With r2SCAN meta-GGA, we obtain for CaHfO3 (space group Cmcm) a V/N of 12.4 Å3/atom.
With r2SCAN meta-GGA, we obtain for CuKS (space group Pnma, #62) a V/N of 29.4 Å3/atom.
With r2SCAN meta-GGA, we obtain for OsPbTl2O6 (space group R-3, #148) a formation enthalpy of -1.01 eV per atom.
Calculations on anti-Ruddlesden-Popper Ca4Sb2O (space group I4/mmm, #139) with an optimally tuned hybrid (PBE-based, with a spin-orbit correction) yield a calculated energy difference ΔE_g between the smallest direct and fundamental band gaps using the optimally tuned (OT) hybrid of 0.31 eV.
With the Bethe-Salpeter equation (on r2SCAN's bands), we obtain for K2PdS2 (space group Immm) a BSE binding energy of the lowest singlet exciton of 0.964 eV, a splitting between the lowest singlet and the lowest bright exciton of 666 meV, an offset above S_1 of the lowest singlet exciton that is not optically dark of 591 meV and an exciton singlet–triplet splitting of 357.5 meV.
Calculations on Sc4TbS5 (space group P63/mmc, #194) with anisotropic Eliashberg theory in r2SCAN yield an anisotropic Eliashberg T_c (r2SCAN) of 0.4 K.
With LDA, of the electrons alone, at long wavelengths, we obtain for molybdenum(IV) sulfide (space group P63/mmc, #194) a refractive index of 3.570 and a birefringence of 1.210. When MoS2 (P63/mmc) is measured, the refractive index is 4.7 (molybdenite, at 589.3 nm) and the size of the birefringence is 1.34 (layered, uniaxial, at 1550 nm, optically negative, spectroscopic ellipsometry).
Calculations on potassium iodate (space group Pc, #7) with r2SCAN+rVV10 yield an incompressibility of 32 GPa.